{"compound": "tetragonal SnNi2Zr2", "space_group": "P4/mbm", "system": "(100) surface plane, spin-unpolarized", "method": "DFT (r2SCAN)", "workfunction [eV]": 3.68}
{"compound": "monoclinic Li3As4O12", "space_group": "C2/m", "method": "hybrid DFT (HSE06)", "computed energy gap [eV]": 1.65}
{"compound": "rhombohedral Ca2MgC3N6", "space_group": "R-3c", "method": "r²SCAN+rVV10", "theoretical density [g/cm³]": 2.39, "formation energy with respect to competing phases [meV/atom]": 14, "cohesion energy [eV/atom]": 5.80}
{"compound": "trigonal PdCo2O4", "space_group": "P-3m1", "method": "DFT (r2SCAN)", "theoretical density [g/cm³]": 6.73, "formation energy with respect to competing phases [meV/atom]": 75, "cohesion energy [eV/atom]": 4.60, "DOS(EF) [per eV per atom]": 0.33}
{"compound": "hexagonal OsRe3Sc2", "space_group": "P6_3/mmc", "system": "(11-22) surface plane", "method": "DFT (r2SCAN)", "workfunction [eV]": 4.08}
{"compound": "trigonal Al2BaO4", "space_group": "P-31m", "method": "r²SCANh", "computed direct gap Eg^dir [eV]": 5.99, "theoretical density [g/cm³]": 4.21, "formation energy with respect to competing phases [meV/atom]": 10, "observed": "Al2BaO4 (P63): optical gap 6.5 eV (roughly, at 10 K, by ultraviolet excitation spectroscopy, on a powder), density 3.99 g/cm³"}
{"compound": "InCrNbO7", "space_group": "P-3", "system": "(0001) surface", "method": "band alignment in G0W0 (on r²SCAN's bands)", "IP (G0W0) [eV]": 10.27, "electron affinity χ of the lowest-energy surface from G_0W_0 [eV]": 6.48}
{"compound": "monoclinic CsSbSe2", "space_group": "P2_1/c", "method": "DFT (r2SCAN)", "modulus of elasticity in shear [GPa]": 6, "E [GPa]": 16}